{"compound": "GaGeO3", "space_group": "P-31m", "method": "r²SCANh", "theoretical smallest direct gap [eV]": 4.03, "theoretical Eg (with SOC) [eV]": 3.92, "crystal density [g/cm3]": 5.13, "energy relative to competing phases [meV/atom]": 46}
{"compound": "W2GeAs3", "space_group": "P-4m2", "method": "r²SCAN", "crystal density [g/cm3]": 10.90, "energy relative to competing phases [meV/atom]": 418, "cohesive energy (E_coh) [eV atom⁻¹]": 4.40, "total density of states (TDOS) at EF [per eV per atom]": 0.53}
{"compound": "Ba8Bi4O3", "space_group": "C2", "system": "(11-3) facet", "method": "r²SCAN+rVV10", "surface energy σ [J m⁻²]": 0.53}
{"compound": "orthorhombic GeSe", "system": "temperature: 300, bands: hse06, carriers: holes, doping: 19", "method": "phonons at Γ and the response to a field (r²SCAN+D4)", "static dielectric constant εs (AMSET input)": 18.0, "effective polar-mode energy Epo [meV]": 25}
{"compound": "ZrPd2", "space_group": "I4/mmm", "method": "r²SCAN", "volume per atom [Å³ per atom]": 17.2}
{"compound": "AgZnGaTe3", "space_group": "I-42d", "method": "TASK", "theoretical VBM–CBM gap [eV]": 1.46}
{"compound": "La5Ni2Cu5", "space_group": "C2/m", "system": "(310) facet, spin-unpolarized", "method": "r²SCAN", "surface energy σ [J m⁻²]": 0.93}
{"compound": "NaSb", "space_group": "P21/c", "method": "Boltzmann equation in r²SCAN", "coherence fraction κC/(κP + κC) at 300 K from r2SCAN BTE calculations [%]": 18.75, "r2SCAN Boltzmann-transport lattice thermal conductivity anisotropy (highest/lowest direction) at 300 K": 1.97, "lowest principal lattice thermal conductivity at 300 K from the phonon Boltzmann equation with r2SCAN force constants [W/m·K]": 0.53, "mean relative spectral width of the phonon modes at 300 K from Boltzmann transport theory at the r²SCAN level [%]": 5.66, "directionally averaged lattice thermal conductivity κL at 300 K from the r2SCAN phonon BTE [W/m·K]": 0.72}
{"compound": "Zr4CuGe", "space_group": "I422", "method": "isotropic Eliashberg theory in PBEsol", "superconducting critical temperature Tc from the isotropic Eliashberg equations [K]": 3.8}
{"compound": "Sr2Nb2O7", "space_group": "C2/m", "method": "r²SCAN", "volume per atom [Å³ per atom]": 17.8, "expt.": "Sr2Nb2O7 (Cmc21): volume 13.58 Å³/atom (diffraction)"}
{"compound": "AgZn2InSe4", "space_group": "I-42m", "system": "temperature: 900, bands: hse06, carriers: electrons, doping: 19", "method": "strained cells' levels (r²SCAN, without spin-orbit coupling)", "electron deformation potential [eV]": 5.1}
{"compound": "Ga3AlSe4", "space_group": "P63mc", "system": "(0001) facet", "method": "r²SCAN+rVV10", "surface energy σ [J m⁻²]": 0.13}
{"compound": "Ca6HfS8", "space_group": "Fm-3m", "system": "temperature: 300, mass of: Hf, mass: 40.0", "method": "Boltzmann equation in r²SCAN, with Hf's mass set to 40", "coherence fraction κC/(κP + κC) at 300 K from r2SCAN BTE calculations with one element's mass modified [%]": 5.47, "r2SCAN BTE 4ph share of heat-carrying phonon scattering at T = 300 K with mass substitution on one element [%]": 6.2, "κ-weighted median phonon MFP at 300 K with mass substitution on one element (Boltzmann transport, r2SCAN meta-GGA) [nm]": 34.6, "BTE-calculated LTC along the a axis at 300 K using r2SCAN with one element assigned a different mass [W/m·K]": 5.87, "b-direction κph at 300 K from the Peierls–Boltzmann equation at the r²SCAN level, with one element assigned a different atomic mass [W/m·K]": 5.87, "lattice thermal conductivity along the c axis at 300 K (BTE, r2SCAN, one element's mass modified) [W/m·K]": 5.87}
{"compound": "Sc4Bi3", "space_group": "I-43d", "method": "r²SCAN+rVV10", "E_form [eV atom⁻¹]": -0.77}
{"compound": "ZrSnO4", "space_group": "P2/c", "method": "GGA-PBEsol", "bulk modulus B [GPa]": 169}
{"compound": "Sc5Cu2In4", "space_group": "Pbam", "method": "r²SCAN", "volume per atom [Å³ per atom]": 20.2}
{"compound": "BiAlTeO6", "space_group": "P312", "method": "HSE", "lattice thermal conductivity (LTC) along the highest-LTC direction, HSE06-BTE, 300 K [W/m·K]": 6.61}
{"compound": "βII-Li2FeSiO4", "method": "r²SCAN", "crystal density [g/cm3]": 3.29, "energy relative to competing phases [meV/atom]": 35, "cohesive energy (E_coh) [eV atom⁻¹]": 5.36}
{"compound": "Na4Hf5O12", "space_group": "P-3m1", "method": "r²SCAN", "crystal density [g/cm3]": 6.68, "energy relative to competing phases [meV/atom]": 84, "cohesive energy (E_coh) [eV atom⁻¹]": 6.52}
{"compound": "Al2CS", "space_group": "P-3m1", "method": "r²SCAN+rVV10", "bulk modulus B [GPa]": 61}
{"compound": "Cd2Sn2As3P", "space_group": "C2", "method": "r²SCANh", "E_form [eV atom⁻¹]": -0.21}
{"compound": "Ba2HfTiO6", "space_group": "Fm-3m", "method": "HSE", "εs": 85.7, "expt.": "BaHf0.5Ti0.5O3 (alloy, cubic, Pm-3m): static permittivity 90 (film)"}
{"compound": "Mg2C3", "space_group": "C2/m", "method": "r²SCAN", "crystal density [g/cm3]": 2.59, "energy relative to competing phases [meV/atom]": 112, "cohesive energy (E_coh) [eV atom⁻¹]": 5.14, "expt.": "density 2.58 g/cm³ (β, monoclinic)"}
{"compound": "In3Se4", "space_group": "I-42m", "system": "(110) facet", "method": "r²SCAN+rVV10", "E_vac − EF [eV]": 4.86}
{"compound": "CaHg5In2", "space_group": "I4/mmm", "system": "(101) facet", "method": "r²SCAN", "remark": "perhaps lowered by a distortion", "surface energy σ [J m⁻²]": 0.41}
{"compound": "Ti9O2N4", "space_group": "P-3c1", "method": "r²SCAN, harmonic", "highest lattice vibrational frequency from the r2SCAN meta-GGA [1/cm]": 645, "lowest cell-doubling phonon frequency (r2SCAN, negative if imaginary) [1/cm]": 57, "high-to-low edge ratio of the lowest-lying vibrational band gap at the r2SCAN level (1 if no gap opens)": 1.05, "volumetric lattice heat capacity CV/V at 298 K from r2SCAN harmonic phonons [MJ/(m³·K)]": 2.845}
{"compound": "MoCoB", "space_group": "Pnma", "system": "(102) facet, spin-unpolarized", "method": "r²SCAN", "E_vac − EF [eV]": 4.35}
{"compound": "Sr2Ti6O13", "space_group": "C2/m", "method": "r²SCAN", "E_form [eV atom⁻¹]": -3.35}
{"compound": "BeP2", "space_group": "C2/c", "method": "Boltzmann equation in r²SCAN+rVV10", "coherence fraction κC/(κP + κC) at 300 K from r2SCAN BTE calculations [%]": 0.29, "r2SCAN Boltzmann-transport lattice thermal conductivity anisotropy (highest/lowest direction) at 300 K": 1.20, "lowest principal lattice thermal conductivity at 300 K from the phonon Boltzmann equation with r2SCAN force constants [W/m·K]": 78.30, "mean relative spectral width of the phonon modes at 300 K from Boltzmann transport theory at the r²SCAN level [%]": 0.22, "directionally averaged lattice thermal conductivity κL at 300 K from the r2SCAN phonon BTE [W/m·K]": 88.14}
{"compound": "K2MgZrMo4O16", "space_group": "C2/m", "system": "(100) facet", "method": "r²SCAN+rVV10", "valence band maximum below the vacuum level [eV]": 6.82}
{"compound": "Mg6SeS5", "space_group": "C2/m", "method": "r²SCAN", "E_form [eV atom⁻¹]": -1.63}
{"compound": "Ti3GeO8", "space_group": "Immm", "method": "r²SCAN+rVV10", "E_form [eV atom⁻¹]": -2.98}